| Compound | Space group | Case | Method | Remark | Result | measured |
|---|---|---|---|---|---|---|
| tetragonal RuCuAl | #129 | - | r2SCAN | - | mean density of states in a window of roughly ±0.2 eV centred on EF 0.692 states/eV per atom | - |
| cubic HfMnAuRh | #216 | using the HfMnRuRh cell parameters | r2SCAN | - | magnetic moment 1.15 Bohr magnetons per atom | - |
| tetragonal AgRhPt2Al4 | #99 | - | SOGGA11 | - | mean density of states in a window of roughly ±0.2 eV centred on EF 0.350 states/eV per atom | - |
| monoclinic ScCo2Cd | #12 | - | r2SCAN | - | mean density of states in a window of roughly ±0.4 eV centred on EF 0.687 states/eV per atom; spin polarization near the Fermi level -42.01 %; maximum phonon frequency at Γ (simulation cell) 250.9 1/cm; maximum site-projected spin moment 1.417 μ_B | - |
| orthorhombic RhAl3 | #63 | - | PBEsol | without LO-TO splitting | highest phonon wavenumber at q = 0 (without LO–TO splitting) 411 1/cm | - |
| Au2Ga2P2SbAs | P2 | - | r²SCAN+rVV10 | - | mean density of states in a window of roughly ±0.2 eV centred on EF 0.298 states/eV per atom | - |
| orthorhombic Cu2SiSe3 | #44 | - | SevenNet-l3i5 (machine-learned potential) | - | V/N 21.3 Å³ per atom | - |
| hexagonal LaAuSn | #194 | - | r²SCAN+rVV10 | - | E_form -0.96 eV/atom | - |
| tetragonal Ti2W2Ru | #139 | - | PET-OMat-S (machine-learned potential) | without LO-TO splitting | highest phonon wavenumber at q = 0 (without LO–TO splitting) 334 1/cm | - |
| monoclinic In2BiSbSe4 | #10 | ε_biax = +1.6% in the (001) plane, all other strains zero | PBEsol | - | lowest optical-branch frequency at the BZ center (negative for an imaginary mode) 17.70 1/cm | - |
| rhombohedral BiP3S2Te4 | #160 | - | TASK | doubtful: the gap is so narrow that the bands may be crossed or inverted | theoretical electronic band gap 0.14 eV | - |
| tetragonal ScNiRhSi2 | #119 | - | SevenNet-l3i5 (machine-learned potential) | - | elastic stiffness coefficient c44 44.30 GPa; ν_VRH 0.363; longitudinal sound velocity vl (polycrystalline) 6.056 km s⁻¹; polycrystalline shear wave velocity 2.810 km s⁻¹; θD^el 383.5 K | - |
| rhombohedral Ta5Si | #166 | - | r2SCAN | doubtful: the cells may differ in a second way, such as a distortion that only some of them made, so their differences needn't come from the stated change | lowest optical-branch frequency at the BZ center (negative for an imaginary mode) -61.47 1/cm | - |
| orthorhombic ZrNi5 | #65 | +1.6% strain applied along the [010] axis | r2SCAN | - | V/N 12.1 Å³ per atom | - |
| hexagonal lithium peroxide | #187 | 4 GPa | WC | - | theoretical electronic band gap 1.71 eV | LiO (P63/mmc) at ambient pressure: optical gap 3.0 eV (powder, 295 K, UV/Vis diffuse reflectance) |
| orthorhombic Fr2PdPtH4 | #38 | - | PET-MAD-S 1.6 (machine-learned potential) | - | Voigt–Reuss–Hill shear modulus 8.35 GPa; VRH-averaged elastic modulus E 22.27 GPa; maximum phonon frequency at Γ (simulation cell) 1739 1/cm; E_mix (ref. FrPdH2 and FrPtH2, both Cmcm) -22.16 meV atom⁻¹; ν_VRH 0.334; longitudinal sound velocity vl (polycrystalline) 2.281 km s⁻¹ | - |
| CaB2S4 | Cccm | - | LDA | doubtful | reciprocal of the direction-averaged inverse hole effective mass 0.591 m_0 | - |
| orthorhombic H5NBr2 | #44 | - | HSE06+D3 | - | theoretical electronic band gap 5.68 eV | - |
| trigonal CaLaIr | #156 | - | PET-MAD-S 1.6 (machine-learned potential) | - | Voigt–Reuss–Hill shear modulus 10.12 GPa; VRH-averaged elastic modulus E 26.84 GPa; elastic stiffness coefficient c11 56.14 GPa; elastic stiffness coefficient c12 28.92 GPa; elastic stiffness coefficient c13 14.16 GPa; elastic stiffness coefficient c33 27.61 GPa | - |
| Cr6PdPtN2 | Fm-3m | +4.5% shear strain between [001] and [110] | PBEsol | doubtful: two programs disagree under PBEsol | magnetic moment 0.15 Bohr magnetons per atom | - |
| trigonal ordered Zr0.25Ti0.75S1.75Se0.25 | #156 | - | optB88-vdW | - | mean density of states in a window of roughly ±0.4 eV centred on EF 0.284 states/eV per atom | - |
| monoclinic Ac2YTl3Te6 | #12 | ε_biax = +2% in the (010) plane | HSE06 | - | distance from Te to its farthest first-shell neighbor 3.742 Å; lattice strain perpendicular to the (010) planes -1.245 % | - |
| orthorhombic CaLaPdCu | #38 | - | MACE-MPA-0 (machine-learned potential) | - | Voigt–Reuss–Hill shear modulus 18.70 GPa; VRH-averaged elastic modulus E 49.22 GPa; ν_VRH 0.316; longitudinal sound velocity vl (polycrystalline) 3.461 km s⁻¹; polycrystalline shear wave velocity 1.794 km s⁻¹; θD^el 204.6 K | - |
| tetragonal Mn3FeAl4 | #123 | ε_biax = +1.5% in the (110) plane | HSE03 | doubtful: it relaxed to a cell whose proportions differ from the given one's by over 8% | theoretical electronic band gap 0.00 eV | - |